Simulation summary

cubic Ba4Si23 (barium silicide) [No. 223], (211) surface / r²SCAN / specific surface energy: 0.50 J/m2
tetragonal Cd3ZnSe4 (cadmium zinc selenide) [No. 121], wavelength: 193 / HSE06 with independent particles, at long wavelengths / long-wavelength refractive index (HSE06-IPA): 2.41 / long-wavelength birefringence in the independent-particle approximation with HSE06 bands: 0.005
orthorhombic cadmium diphosphide / r²SCAN / atomic volume: 23.4 Å^3/atom [experimental value: volume 23.07 Å³/atom (diffraction)]
tetragonal plumbous oxide / r2SCAN+rVV10 / net magnetic moment μ: 0.00 μB per atom
orthorhombic Y2Ni3Si5 (yttrium nickel silicide) [No. 72] / r²SCAN / atomic volume: 14.9 Å^3/atom
rhombohedral Bi6O12Se [No. 148] / HSE / calculated minimum direct band gap: 3.17 eV / calculated band-gap energy (incl. SOC): 2.80 eV
rhombohedral GeI2Lu2 [No. 166] / r2SCAN, without spin-orbit coupling, over all directions / conduction-band effective mass: 0.37 mₑ
tetragonal Zr2Cd intermetallic [No. 139] / r²SCAN / E_f: -0.13 eV/atom
rhombohedral NiHfF6 (nickel hafnium fluoride) [No. 148] / r2SCAN+U / net magnetic moment μ: 0.00 μB per atom
palladium (Pd) / Meep, on r2SCAN / extinction ratio of the wire grid at 365 nm: 22.1 dB / wire-grid transmittance T at λ = 365 nm: 68 %
monoclinic nickel(II) pyrovanadate (Ni2V2O7) [No. 14], (001) surface / r²SCAN / specific surface energy: 0.88 J/m2
Mn3Pd20P6 [Fm-3m] / r²SCAN / ρ: 9.53 g/cm³ / energy above the convex hull of competing phases: 2 meV atom⁻¹ / E_coh per atom: 4.38 eV/atom / N(EF): 0.29 per eV per atom